First-principles data

DFT-LDA run on zinc blende GaAs (F-43m, No. 216) (remark: without LO-TO splitting) finished: highest Γ-point phonon frequency = 270 cm⁻¹; vs measured: highest zone-centre phonon 269 cm⁻¹ (far-infrared ellipsometry)
PET-OMAD-S (machine-learned potential) run on ordered Hf0.5Zr0.5N (C2/m, No. 12), +2% [100] uniaxial strain finished: strain energy = 3.879 meV per atom, applied uniaxial stress (σ > 0 for tension) = 5.225 GPa
PBE+D3(BJ) run on TaWS4 (Cm, No. 8), under uniaxial strain of +3.6% in the [100] direction, other dimensions fixed finished: mean nearest-neighbour distance = 2.431 Å, d_min(W–first shell) = 2.410 Å, d_max from W to its first coordination shell = 2.430 Å
DFT (PBE) run on ordered InSb0.25P0.75 (P-43m, No. 215) (remark: without LO-TO splitting) finished: highest Γ-point phonon frequency = 283 cm⁻¹